Simulation summary

Crystal & Symmetry & Case & Functional & Remark & Result & expt. \\
\hline
BiScSe & P4/nmm & (110) surface plane, thickness t = 8.1 Å & GGA-PBEsol & - & density of states within about 0.2 eV of the Fermi energy 0.659 states/eV per atom & - \\
Pd$_{12}$W & Im$\bar{3}$ & neutral interstitial C atom, 26-atom supercell & OFR2 & - & density of states within about 0.4 eV of the Fermi energy 0.936 states/eV per atom & - \\
Sr2MgMoO6 & P-1 & Cl substituting for O (site 1 of 3), 1 in 24 & GGA-PBEsol & - & theoretical widest band gap in the vicinity of the Fermi level 2.257 eV; theoretical energy gap between occupied and unoccupied states 0.000 eV & undoped Sr2MgMoO6 (P-1): optical gap = 2.7 eV (at room temperature, from the onset of optical absorption) \\
CdS & Cm & In substituting for Cd (site 6 of 6), 1 in 18 & r2SCAN+rVV10 & doubtful & substitutional energy 0.9 eV & - \\
AsCsPb & R3m & (010) surface plane, thickness t = 19.6 Å & SG4 & doubtful: it includes the strain energy of another functional's geometry & E$_{surf}$ 0.3 J m⁻² & - \\
SnS2 & R-3m & Ge substituting for Sn (site 1 of 2), 1 in 12 & SCAN+rVV10 & doubtful: it includes the strain energy of another functional's geometry & substitutional energy 0.8 eV & - \\
FePdRhZn & F$\bar{4}$3m & (110) surface plane, thickness t = 8.4 Å & HISS & - & work function Φ 4.5 eV & - \\
V$_{9}$W & P2$_{1}$/m & - & SOGGA & - & density of states within about 0.4 eV of the Fermi energy 1.502 states/eV per atom & - \\
Co$_{2}$NiTa & I$\bar{4}$m2 & (100) surface plane, thickness t = 5.4 Å & GGA-PBEsol & - & magnetization M 0.5 μ_B/atom & - \\
Mn$_{2}$SSe$_{2}$ & R$\bar{3}$m & atomically thin sheet, layer count 2 & HSEsol & - & theoretical bandgap 0.0 eV & - \\
Pt$_{2}$Se$_{5}$Ta$_{2}$Te$_{3}$ & P3m1 & P-for-Se substitution (site 5 of 5), on 1 of 20 sublattice sites & SevenNet-l3i5 (machine-learned potential) & doubtful: it includes the strain energy of another functional's geometry & substitutional energy -0.1 eV & - \\
CoGeNi$_{2}$PtSi & Imm2 & - & GGA-PBEsol & - & mean atomic volume 12 Å^3/atom & - \\
Br$_{6}$CsMnY & P312 & (11$\bar{2}$0) surface plane, thickness t = 10.5 Å & GGA-PBEsol & - & ionisation energy 5.6 eV & - \\
Ge5Si2 & Cm & As substituting for Si (site 3 of 4), 1 in 12 & r²SCAN & - & lattice constant a 6.882 angstrom; lattice constant b 3.973 angstrom; cell length c 22.70 angstrom; mean distance between the dopant and its 4 nearest neighbours 2.490 angstrom; relative variation of the volume per atom 0.437 % & - \\
Ca$_{4}$GeSnTe$_{6}$ & C2/m & - & HSE & - & average nearest-neighbor distance around Sn (CN = 6) 3.194 angstrom; average nearest-neighbor distance around Ge (CN = 6) 3.075 angstrom & - \\
Zr2SSe3 & Pmn21 & sheet, 2 layers & rVV10 & doubtful & ionisation energy 5.8 eV & - \\